Q: What does DFT-HSE06 give for Cu2Al2SeS3 [C2]?
A: The unit cell dimension a is 11.88 angstrom, the lattice parameter b is 5.406 angstrom, the cell length c is 5.420 angstrom, the mass per unit volume is 3.804 g/cm^3, the average nearest-neighbor distance ⟨dNN⟩ is 2.296 angstrom and the β angle of the conventional unit cell is 116.7 °.

Q: What does DFT-r2SCAN give for BiNbO4 [C2/c] (+1% biaxial strain in the (001) plane)?
A: The calculated minimum direct band gap is 3.112 eV.
Experimentally, unstrained BiNbO4 (P-1) has a band gap of 3.36 eV (powder, diffuse reflectance).

Task: estimate the AM05 result for SnAlSe2 [I4/mcm].
Answer: V/N 26 Å³ per atom

Q: What does DFT-PBEsol give for In2AgAsS2 [I-4m2] (remark: without LO-TO splitting)?
A: The ω_max(Γ) is 291 cm-1.

Task: estimate the AM05 result for ZrVAs2 [P63mc] (remark: not the ground state).
Answer: N(E) within ~0.2 eV of EF 1.006 states/eV per atom, spin polarisation in the vicinity of the Fermi level 55.88 % and max. atomic spin moment ms 1.453 Bohr magnetons

Task: estimate the SevenNet-l3i5 (machine-learned potential) result for CsVS2 [C2/c].
Answer: GH 6.38 GPa, Young's modulus (Voigt–Reuss–Hill average) 16.51 GPa, Poisson's ratio (Voigt–Reuss–Hill average) 0.295, polycrystalline longitudinal sound velocity 2.613 km s⁻¹, S-wave velocity of the polycrystalline material 1.410 km s⁻¹ and Debye temperature ΘD from the average sound velocity 147.4 K

Q: What does DFT-r2SCAN give for Y4PSb3 [Cmmm]?
A: The heat of formation is -1.5 eV/atom.

Q: What does DFT-r2SCAN give for CuK2F2Br2 [C2/m] (remark: doubtful)?
A: The directionally averaged hole effective mass (harmonic mean) is 1.526 m_0.

Task: estimate the DFT-PBEsol result for Pt5Mn [P4/mmm] (remark: not the ground state).
Answer: lowest q = 0 optical phonon frequency ν_opt (minus sign if imaginary) 51.54 cm-1

Q: What does DD-r2SCANH give for LiHfIrGe [F-43m] (on the lattice of LiHfIrSi)?
A: The calculated band gap is 2.1 eV.

Task: estimate the r2SCAN+rVV10 result for Pb3O4 [P2_1/c].
Answer: V/N 18 Å³ per atom
Experiment gives Pb3O4 (Pbam) a volume of 18.21 Å³/atom (240 K, diffraction).

Q: What does optB88-vdW give for InZrLiCa [F-43m]?
A: The V/N is 24 Å³ per atom.